First-principles data

With DFT-PBE, we obtain for Ni2Co2Tm3C7 [Cmcm, no. 63] a cell parameter a of 3.623 Å, a lattice constant b of 18.17 Å and a unit-cell parameter c of 8.449 Å. As measured, unstrained RuV (CsCl type, Pm-3m) has a band gap of 0 eV (a metal, no gap). Calculations on CsCl-type RuV (-2% biaxial strain parallel to (001)) with DFT (LDA) yield a calculated band gap Eg of 0.00 eV. Experiment gives HPbOCl (Pnma) a = 7.111, b = 4.02, c = 9.699 Å (diffraction, on the paper's own axes) and a density of 6.24 g/cm³ (laurionite, specific gravity). Calculations on laurionite (HPbOCl) with rev-vdW-DF2 yield a cell parameter a of 7.086 Å, a lattice constant b of 4.030 Å, a unit-cell parameter c of 9.737 Å, a calculated density of 6.202 g/cm³, an average nearest-neighbor distance of 1.753 Å and a shortest Cl–neighbor distance in the first coordination shell of 2.627 Å. Calculations on SbBN2 [P-6m2, no. 187] with rev-vdW-DF2 yield a volume of 12.1 Å3/atom. Calculations on ordered ZnS0.5Se0.5 [P3m1, no. 156] (-1.2% biaxial strain parallel to (0001)) with DFT-PBEsol yield a calculated band gap Eg of 1.32 eV. Experiment gives CsCdBr3 (Pm-3m) a = 5.33 Å (diffraction). Experiment gives CsCdBr3 (hexagonal, P63/mmc) a density of 4.77 g/cm³. Calculations on cubic cesium cadmium bromide with DFT-r2SCAN yield a calculated density of 4.713 g/cm³, an average nearest-neighbor distance of 3.004 Å, a cell parameter a of 5.549 Å and a Cd-site bond length averaged over the 6 nearest neighbours of 2.775 Å. With DFT (LDA), we obtain for ZnPbNCl [P3m1, no. 156] (-1.5% biaxial strain parallel to (0001)) a calculated minimum direct band gap of 1.674 eV. With DFT-PBEsol, we obtain for KSr2AsI2 [P-6m2] an electron band mass of 0.22 m₀.